Simulation summary

r2SCAN+rVV10 gives alpha-GeTe (R3m) a bulk modulus of 37 GPa. In the lab, GeTe (R3m) shows a bulk modulus of 36.7 GPa (resonant ultrasound spectroscopy at room temperature).
r2SCAN meta-GGA gives LiCa2Ge2 (P4/mbm) a volumetric mass density of 3.19 g cm⁻³, an energy above the lowest-energy combination of other phases of 54 meV/atom, an energy of cohesion of 3.30 eV/atom and a DOS at the Fermi level of 0.25 per eV per atom.
HSE06 hybrid DFT gives Li7Sn3Te3I7 (P4/mmm, no. 123) a calculated VBM–CBM gap of 0.51 eV.
r2SCAN meta-GGA predicts that BiSc4O4Br (Imma) has a volumetric mass density of 5.43 g cm⁻³, an energy above the lowest-energy combination of other phases of 76 meV/atom and an energy of cohesion of 6.05 eV/atom.
r2SCAN+rVV10 predicts that SrBi2Se4 (I-42d, no. 122) has a calculated VBM–CBM gap of 1.56 eV.
GGA-PBE gives TiVSb (P-3m1, no. 164) a largest local moment of 1.58 Bohr magnetons, a magnetization of 0.00 T, a magnitude of the spin polarisation P at the Fermi energy of 0.0 % and an energy change from FM to the most stable non-FM ordering of -36 meV per magnetic atom.
HSE06 hybrid DFT predicts that ZrIBr2 (Pmmn) has a calculated minimum direct band gap of 1.09 eV.
r2SCAN meta-GGA predicts that WOsIr (Pnma) has a ΔEf of -0.16 eV/atom.
r2SCAN meta-GGA gives Tm2MgO4 (Fd-3m) (remark: 4f moments left out) a net magnetization of 0.00 μ_B/atom.
r2SCAN meta-GGA gives MgNiGa (Cmcm) a net magnetization of 0.00 μ_B/atom.
r2SCAN meta-GGA gives Si2As2Te (Imm2, no. 44) a cell volume per atom of 25.1 Å^3/atom.
HSE06 hybrid DFT predicts that Cs3AsCl6 (R-3c, no. 167) has a calculated minimum direct band gap of 4.51 eV.